Calculated properties

* N4NbTa2V (space group P4mm): GGA-PBEsol (remark: not the ground state; doubtful) minimum optical phonon frequency ω_min at the Γ point (imaginary modes negative) 59.51 cm^-1
* C2HfSi (space group Pmc21), (001)-plane biaxial strain: -1.2%: GGA-PBEsol mean atomic volume 12.4 A^3/atom
* TeO2 (tellurium dioxide) (space group Fdd2): r²SCAN mean atomic volume 15.8 A^3/atom; vs experiment: TeO2 (P41212): volume = 14.66 Å³/atom (diffraction)
* LaRuGe3 (space group I4mm): r²SCAN mean atomic volume 20.0 A^3/atom
* AuNb2Ta2 (space group C2/m): r2SCAN+SOC formation energy from the elements -0.06 eV per atom
* MgNNa (space group Ama2): GGA-PBEsol formation energy from the elements 0.01 eV per atom
* NbB2 (space group I41/amd): LAK formation energy from the elements -0.72 eV per atom; vs experiment: NbB2 (P6/mmm): formation enthalpy = -180 kJ/mol, or -0.622 eV per atom (give or take 0.016, one of five measurements, from −0.60 to −0.85 eV, at 298 K)
* NaRhSe2 (space group R3m): GGA-PBEsol (remark: doubtful: the cell is unstable against strain in DFT) elastic constant C11 106.4 GPa, elastic constant C12 39.60 GPa, elastic constant C13 34.31 GPa, elastic constant C33 93.03 GPa, elastic constant C44 -12.78 GPa
* LuTi2Ga4 (space group I4/mmm), +3.6% uniaxial strain along [001]: vdW-DF2 DOS within ~0.2 eV of EF 0.942 states/eV per atom, strain energy 8.775 meV atom⁻¹, stress along the uniaxial loading direction (positive for tension) 3.502 GPa
* Ca2Hf3O8 (space group C2/m): MACE-MPA-0 (machine-learned potential) VRH shear modulus G 50.22 GPa, isotropic Young's modulus in the Voigt–Reuss–Hill (VRH) scheme 132.0 GPa, Voigt-Reuss-Hill Poisson ratio ν_VRH 0.314, longitudinal sound speed in the polycrystalline material 5.298 km/s, vt (polycrystal) 2.757 km/s, elastic Debye temperature θD 377.7 K
* Al2BaSe4 (space group Ama2): TASK electron effective mass m* 0.58 m₀
* Br4LiNaRb2 (space group P4mm): GGA-PBEsol (remark: doubtful: the cell and its end members may not have kept one structure) mixing energy relative to RbLiBr2 and RbNaBr2 in the P4/nmm structure 3.385 meV atom⁻¹
* Ba2LaNbO6 (space group C2/m), -1% uniaxial strain parallel to [010]: r2SCAN+D3(BJ) strain energy 0.737 meV atom⁻¹, stress along the uniaxial loading direction (positive for tension) -1.476 GPa
* TaAgCo2 (space group P4/mmm), on the lattice of TaAgAl2: HSE DOS within ~0.2 eV of EF 0.670 states/eV per atom, average Fermi velocity 4.789 10⁵ m/s
* BaNbO6SrZr (space group F-43m): SCAN formation energy from the elements -3.35 eV per atom
* Ag2GeMgS4 (space group P-42m), cell parameters taken from MgAg2SnS4: r²SCAN mean nearest-neighbor separation 2.384 angstrom, average Ge-site bond length (4 nearest neighbors) 2.266 angstrom
* cubic mercuric fluoride: LDA VRH shear modulus G 21.20 GPa, isotropic Young's modulus in the Voigt–Reuss–Hill (VRH) scheme 60.07 GPa, elastic constant C11 171.5 GPa, elastic constant C12 94.56 GPa, elastic constant C44 13.91 GPa
* Nb2S5 (space group Fdd2): GGA-PBEsol minimum optical phonon frequency ω_min at the Γ point (imaginary modes negative) -45.91 cm^-1
* In2Te5 (diindium pentatelluride) (space group I4/m): GGA-PBEsol elastic Debye temperature θD 160.3 K
* Ca4NPTe (space group Cmcm): PET-OMAD-S (machine-learned potential) minimum optical phonon frequency ω_min at the Γ point (imaginary modes negative) -39.29 cm^-1
* AlScSi (space group I4/mmm), cell parameters taken from ScAlGe: SG4 DOS within ~0.2 eV of EF 0.440 states/eV per atom
* AuSr2 (space group Fm-3m): r²SCAN DOS within ~0.2 eV of EF 1.063 states/eV per atom, average Fermi velocity 3.634 10⁵ m/s, VRH shear modulus G 5.11 GPa, isotropic Young's modulus in the Voigt–Reuss–Hill (VRH) scheme 14.42 GPa, elastic constant C11 54.21 GPa, elastic constant C12 12.93 GPa
* Ruddlesden-Popper Ba2O4Zr (space group I4/mmm), at a pressure of 9 GPa: r2SCAN+D3(BJ) mean atomic volume 15.7 A^3/atom; vs experiment: Ba2O4Zr (I4/mmm) at ambient pressure: volume = 17.16 Å³/atom (diffraction)
* Ag2CuTe4V (space group P-42m): WC theoretical energy band gap 0.39 eV